Ga2SeTe2, 2D sheet, on the lattice of Sb2SeTe2; r2SCAN meta-GGA (remark: doubtful); workfunction 6.1 eV
ordered In0.5Al0.5N (space group P3m1, trigonal), +1% biaxial strain in the (0001) plane, other dimensions held; DFT (PBEsol); total energy per atom referenced to zero strain 2.891 meV per atom; average in-plane stress (tensile positive) 3.597 GPa
ZrMoN2 (space group P-6m2, hexagonal), -2% biaxial strain in the (10-10) plane; DFT (PBEsol) (remark: doubtful); mean Fermi velocity ⟨vF⟩ 2.870 10⁵ m/s
ordered AlSe0.875S0.125 (space group Cm, monoclinic); r²SCAN+D4 (remark: doubtful: it includes the strain energy of another functional's geometry); formation energy from the elements -0.8 eV per atom
2H-AlN, -2.4% uniaxial strain along [11-20]; DFT (PBEsol) (remark: without LO-TO splitting); maximum zone-center phonon frequency (no LO-TO splitting) 723 cm-1 [measured: AlN (F-43m): highest zone-centre phonon = 646 cm⁻¹ (film, infrared spectroscopic ellipsometry)]
B2 AuTi; PET-OMat-S (machine-learned potential); G_VRH 22.90 GPa; Young's modulus (Voigt–Reuss–Hill average) 64.91 GPa; C11 136.7 GPa; C12 127.9 GPa; C44 56.93 GPa; Poisson's ratio (Voigt–Reuss–Hill average) 0.417
MoSeTe (space group R3m); optB86b-vdW; directionally averaged hole effective mass (harmonic mean) 1.174 mₑ
NbTi3Ge4 (space group Pmmm, orthorhombic), +4.5% shear strain between [100] and [001]; DFT (PBEsol); mean density of states in a window of roughly ±0.2 eV centred on EF 0.582 states/eV per atom; total energy per atom referenced to zero strain 16.19 meV per atom; shearing stress 7.305 GPa
4H-Ag; DFT (PBE); average volume per atom 18 Å³/atom [measured: volume = 18.04 Å³/atom (diffraction)]
LuSc3Ga2Al2O12 (space group R3); SevenNet-0 (machine-learned potential) (remark: without LO-TO splitting); maximum zone-center phonon frequency (no LO-TO splitting) 687 cm-1
Ru3Pt (space group Imm2, orthorhombic), +2.25% biaxial strain in the (001) plane, other dimensions held; RPBE; mean density of states in a window of roughly ±0.2 eV centred on EF 1.208 states/eV per atom; mean Fermi velocity ⟨vF⟩ 3.582 10⁵ m/s
BiRuO3 (space group R3c, rhombohedral), -3.6% biaxial strain in the (0001) plane; DFT (PBE); strain perpendicular to the (0001) plane 10.17 %
InGa3AlP5 (space group R3m, rhombohedral); HSE03; theoretical direct gap Eg,dir 1.895 eV
AuAsSSe (space group R3m, rhombohedral), at 3 GPa; rSCAN; directionally averaged hole effective mass (harmonic mean) 0.498 mₑ
MgZn2O3 (space group Imm2, orthorhombic), +3% biaxial strain in the (001) plane, other dimensions held; DFT (PBE) (remark: without LO-TO splitting); maximum zone-center phonon frequency (no LO-TO splitting) 468 cm-1
CuAlCr4S8 (space group F-43m, cubic), at 4 GPa; DFT (PBEsol); net magnetic moment μ 0.8 μB per atom
InAlGa2S6 (space group Cm, monoclinic), -0.75% uniaxial strain along [010]; DFT (PBEsol); total energy per atom referenced to zero strain 0.434 meV per atom; uniaxial normal stress (compression negative) -0.863 GPa
Re2FeCu (space group Pmm2), -1.2% uniaxial strain along [001]; vdW-DF-cx; theoretical bandgap 0.0 eV
Zr (space group Ibam); DFT (PBEsol); mean density of states in a window of roughly ±0.2 eV centred on EF 1.047 states/eV per atom; structural energy difference ΔE relative to the bcc phase -53.83 meV per atom
PbS (space group Cmcm); rev-vdW-DF2; average volume per atom 26 Å³/atom [measured: PbS (Fm-3m): volume = 25.86 Å³/atom (120 K, diffraction)]
Ag2TaNbO6 (space group R3, rhombohedral), +1.5% biaxial strain in the (0001) plane; DFT (PBEsol); lattice parameter a 5.561 Å; cell length c 13.60 Å; density ρ 8.011 g/cm3; average nearest-neighbor distance 2.030 Å; shortest Nb–neighbor distance in the first coordination shell 1.931 Å; maximum first-shell bond length around niobium 2.072 Å
ordered Sn0.2Ge0.4Si0.4 (space group R3m, rhombohedral), at 2 GPa; PET-OMat-S (machine-learned potential); average volume per atom 24 Å³/atom
PtSeS (space group P3m1); r²SCAN+D3(BJ); lattice parameter a 3.635 Å; cell length c 15.60 Å; density ρ 8.545 g/cm3; average nearest-neighbor distance 2.447 Å; shortest S–neighbor distance in the first coordination shell 2.407 Å; maximum first-shell bond length around sulfur 2.416 Å
LaLuAl2O6 (space group I-42m), at 6 GPa; HSE06@PBE; theoretical bandgap 5.6 eV